## InGa3Al4Sb8 (R3m)
r2SCAN results
directional harmonic mean hole mass ⟨1/m_h*⟩⁻¹: 0.179 m_0

## VGaRu2 (P4/mmm)
r2SCAN results
formation energy from the elements: -0.46 eV/atom

## BaSrSe2O6 (R-3)
MACE-MPA-0+D3(BJ) (machine-learned potential) results
formation energy from the elements: -2.05 eV/atom

## ZrIn2Ga (I4/mmm)
PET-OMAD-S (machine-learned potential) results
softest optical mode frequency at q = 0 (negative if unstable): 86.47 1/cm

## Ta3Ru (P4/mmm)
r2SCAN results
θ_D^el: 323.1 K

## La4Se3OAt4 (Cm)
PET-MAD-S 1.6+D3(BJ) (machine-learned potential) results
remark: without LO-TO splitting
maximum zone-center phonon frequency (no LO-TO splitting): 351 1/cm

## Na2YScSeS3 (Pm)
AM05 results
atomic volume: 21.9 Å3/atom

## Cu3Au-type Pt3Cd
LDA results
remark: without LO-TO splitting
maximum zone-center phonon frequency (no LO-TO splitting): 199 1/cm

## Pt2CuIn (I4/mmm)
LDA results
remark: doubtful: it includes the strain energy of another functional's geometry
formation energy from the elements: -0.37 eV/atom

## Si3CSn2 (Imm2), biaxially strained by +0.75% in the (100) plane
HSE03 results
atomic volume: 20.7 Å3/atom

## CaIrMnSi2 (I-4m2)
PET-OMat-S (machine-learned potential) results
bulk modulus B_0: 114 GPa

## Ca3La4O9 (R32)
r2SCAN results
formation energy from the elements: -3.32 eV/atom

## NbIrPb (F-43m), constrained to the NbIrSn lattice
WC results
theoretical direct band gap: 1.171 eV

## orthorhombic LaTaO4, biaxially strained by -3.6% in the (010) plane
r2SCAN results
ε_s: 53.2
measured: unstrained LaTaO4 (monoclinic P21/c): static permittivity = 21.2 (ceramic, 300 K, infrared reflectivity fit)

## MgNbPt2 (P4/mmm)
RPA@r2SCAN results
formation energy from the elements: -0.77 eV/atom

## Cu2GaBS4 (I-4)
HSE06 results
theoretical direct band gap: 3.099 eV

## MoP2 (Cmc21), biaxially strained by -2% in the (100) plane
vdW-DF3-opt1 results
DOS near E_F (about ±0.2 eV): 0.184 states/eV per atom
total energy per atom referenced to zero strain: 15.36 meV per atom
average in-plane stress (σ_xx + σ_yy)/2 (tensile > 0): -8.470 GPa

## BeCdZn2S4 (R3m), biaxially strained by -1.5% in the (0001) plane
r2SCAN results
softest optical mode frequency at q = 0 (negative if unstable): 40.58 1/cm
mean electronic dielectric constant ε_∞: 5.408
directionally averaged long-wavelength refractive index: 2.326
signed birefringence (n_ε − n_ω): 0.080

## CsRbCa2As2 (P4mm)
PBEsol results
ε_s: 12.7

## Cd5HgTe6 (P31m)
PET-OMat-S (machine-learned potential) results
c44: 11.00 GPa
Poisson's ratio (Hill): 0.323
aggregate compressional wave velocity V_P: 2.917 km s⁻¹
shear sound speed (polycrystalline): 1.492 km s⁻¹
θ_D^el: 150.1 K

## Ag2GaAlO4 (I-4)
PET-OMat-S+D3(BJ) (machine-learned potential) results
remark: without LO-TO splitting
maximum zone-center phonon frequency (no LO-TO splitting): 757 1/cm

## MnPb2 (I4/mcm)
N12 results
remark: not the ground state
DOS near E_F (about ±0.4 eV): 0.778 states/eV per atom
DOS spin polarization near E_F: -21.52 %
frequency of the highest optical mode at Γ in the computed cell: 167.3 1/cm
maximum local spin moment: 2.869 μB

## ZnIn2SnP4 (I-42m)
PBEsol+D3(BJ) results
formation energy from the elements: -0.14 eV/atom

## CsRbAg2Te2 (P-3m1)
LDA results
remark: doubtful: it includes the strain energy of another functional's geometry
formation energy from the elements: -0.59 eV/atom